Calculated properties

1. ReTaAs$_{3}$ [#8], +2% isotropic strain within the (100) plane: SevenNet-l3i5 (machine-learned potential) volume 18.5 Å³/atom
2. Ga3AlN2P2 [P3m1], -2% biaxial strain in the (11-20) plane: PET-OMat-S (machine-learned potential) volume 15.6 Å³/atom
3. FeCu [#166]: EAM (force field) volume 11.8 Å³/atom
4. NaTaN$_{2}$ [#166], +1.5% isotropic strain within the (0001) plane: r2SCAN meta-GGA volume 12.2 Å³/atom
5. ordered Ta$_{0.5}$Nb$_{0.5}$N [#43]: PET-OMat-S (machine-learned potential) volume 11.0 Å³/atom
6. tetragonal germanium dioxide, -3% isotropic strain within the (001) plane: LAK volume 9.2 Å³/atom; vs observed: unstrained GeO2 (P42/mnm): volume = 9.20 Å³/atom (diffraction)
7. Co$_{3}$NiSi$_{4}$ [#146], +1% isotropic strain within the (11$\bar{2}$0) plane: DFT (PBEsol) volume 10.8 Å³/atom
8. ordered Mg$_{0.25}$Cd$_{0.5}$Zn$_{0.25}$S [#156], uniaxially strained by +1.6% along [11$\bar{2}$0]: PET-OMat-S (machine-learned potential) volume 24.0 Å³/atom
9. ordered Sn$_{0.5}$Ge$_{0.25}$Si$_{0.25}$O$_{2}$ [#44], -3.6% isotropic strain within the (001) plane: DFT (PBE) volume 10.3 Å³/atom
10. AuCuSnBi [P3m1], +1% biaxial strain in the (11-20) plane: DFT (PBE) volume 23.2 Å³/atom
11. alpha-quartz silica [#154], -1.2% isotropic strain within the (10$\bar{1}$0) plane: DFT (PBE) volume 13.1 Å³/atom; vs observed: unstrained SiO2 (P3121): volume = 12.56 Å³/atom (diffraction)
12. SnGeSi$_{10}$ [#8]: DFT (PBE) volume 21.8 Å³/atom
13. zinc germanate (Zn$_{2}$GeO$_{4}$) [#122]: SevenNet-0+D3(BJ) (machine-learned potential) volume 12.3 Å³/atom; vs observed: Zn2GeO4 (R-3): volume = 13.41 Å³/atom (diffraction)
14. rock-salt silver chloride [#225]: PBEsol+D3(BJ) volume 19.7 Å³/atom; vs observed: volume = 21.33 Å³/atom (diffraction)
15. BaPSe3 [P21/c]: PET-OMat-S (machine-learned potential) volume 30.4 Å³/atom; vs observed: volume = 28.68 Å³/atom (diffraction)
16. NbSi$_{4}$C$_{5}$ [#156]: PET-MAD-S 1.6 (machine-learned potential) volume 11.1 Å³/atom